Calculated properties

crystal & space group & case & functional & calculated band gap [eV] & experiment \\
\hline
(010)-oriented BS$_{2}$Se$_{3}$Y$_{6}$ surface & C2/m, #12 & 17.6-Å-thick slab & HSE & 0.00 & - \\
(11-20)-oriented CHf$_{2}$Se surface & R3m, #160 & 6.8-Å-thick slab & HSE03 & 0.00 & - \\
(11-20)-oriented C$_{2}$CuNZr$_{4}$ surface & R-3m, #166 & 8.2-Å-thick slab & DFT-LDA & 0.00 & - \\
Ba3Lu2O5Te & P4/mmm & - & r²SCAN & 2.54 & - \\
C$_{4}$N$_{2}$H$_{12}$Cl & P2$_{1}$/c, #14 & - & GGA-PBEsol & 5.04 & - \\
Li2CaI4 & C2/m & - & r²SCAN & 4.35 & - \\
La2O3 & R-3c & (0001) surface, 5.1 Å film & HSE & 3.31 & bulk La2O3 (P-3m1): band gap = 5.4 eV (single crystal, optical absorption edge) \\
(100)-oriented AlMg$_{2}$NaS$_{4}$ surface & I-42m, #121 & 9.0-Å-thick slab & HSE & 3.01 & - \\
SrGaNbO5 & C2/c & - & HSE & 4.64 & - \\
(001)-oriented GaPt$_{2}$Si surface & P2$_{1}$/m, #11 & 6.2-Å-thick slab & MS1 & 0.00 & - \\
MnSnSe4 & C2/m & - & r2SCAN+rVV10 & 0.00 & - \\
(100)-oriented Ag$_{2}$Al$_{2}$Sr surface & I4/mmm, #139 & 4.3-Å-thick slab & rev-vdW-DF2 & 0.00 & - \\